Calculated properties

hybrid DFT (HSE06) predicts that SnSiGe2 (P-4m2) (remark: doubtful: the step to a band edge, which was taken from another method's bands, may not hold here) has a calculated Eg (direct) of 0.943 eV.
HSE06@PBE gives HfSi3O8 (P3m1) a calculated Eg (direct) of 6.173 eV.
hybrid DFT (HSE06) gives Ba2ZrTiO6 (P4/mmm) (at 4 gigapascals) a calculated Eg (direct) of 3.825 eV.
HSEsol gives MgPb3Zn2Te6 (P3m1) a calculated Eg (direct) of 1.188 eV.
PBE0 predicts that a sheet of GeBiInTe4 has a calculated Eg (direct) of 1.695 eV.
HSE06@PBE predicts that Cd2ZnTe3 (Imm2) (ε_biax = -2% in the (010) plane) has a calculated Eg (direct) of 1.571 eV.
When Ag2S (P21/c) is measured, the optical gap is 0.9 eV (assuming direct transitions, at an unstated temperature, from a Tauc plot of absorption, on a cold-rolled foil). PBE0 predicts that silver sulfide (Fm-3m) (at 4 gigapascals) (remark: doubtful: the k-mesh, or the interpolation on it, may be too coarse) has a calculated Eg (direct) of 0.457 eV.
HSE06@PBE predicts that Zn4S3Te (Cm) (-2% biaxial strain in the (001) plane) has a calculated Eg (direct) of 1.694 eV.
Experiment gives Al0.5In0.5N (alloy, wurtzite, P63mc) an optical gap of 2.56 eV (film, sputtered on sapphire, degenerate n-type 10^20-10^21 cm-3, Burstein-Moss shifted). revTPSS predicts that InAlN2 (R3m) (+1.6% uniaxial strain parallel to [0001]) has a calculated Eg (direct) of 0.221 eV.
In the lab, YNbO4 (C2/c) shows a band gap of 4.4 eV (transmittance). HSE06@PBE predicts that yttrium niobate (P21) has a calculated Eg (direct) of 5.067 eV.
HSE06@PBE predicts that Cd4S2SeTe (Cm) (ε_biax = -1% in the (001) plane) has a calculated Eg (direct) of 1.145 eV.
Measurements on SnS2 (P-3m1) find a smallest direct gap of 2.88 eV (optical measurement). HSE06@PBE predicts that 4H-SnS2 (P63mc) has a calculated Eg (direct) of 2.196 eV.
DFT (PBEsol) predicts that ZnSn2CdO4 (P4mm) has a calculated Eg (direct) of 0.961 eV.
DFT (LDA) predicts that PbBi6S10 (R-3m) has a calculated Eg (direct) of 0.291 eV.
PBE0 predicts that Th2N2BrCl (P21/m) (biaxially strained by +3% in the (001) plane, cell otherwise fixed) has a calculated Eg (direct) of 4.892 eV.
Measurements on C (Fd-3m) find a smallest direct gap of 7.3 eV (diamond). r2SCAN+rVV10 predicts that C (Fd-3m) has a calculated Eg (direct) of 5.815 eV.